First-principles data

| compound | symmetry | case | method | calculated energy gap [eV] | experimental value |
|---|---|---|---|---|---|
| Cu2AgIr | Pmm2 | - | HSE06 hybrid DFT | 0.00 | - |
| rutile VO2 | P42/mnm | at 2.5 GPa | MS-PBEl | 0.00 | VO2 (monoclinic M1, P21/c) at ambient pressure: band gap 0.6 eV |
| Cu8Se3O | F-43m | - | vdW-DF3-opt1 | 1.24 | - |
| CaBi2S4 | R-3m | - | RS-DDH | 1.81 | - |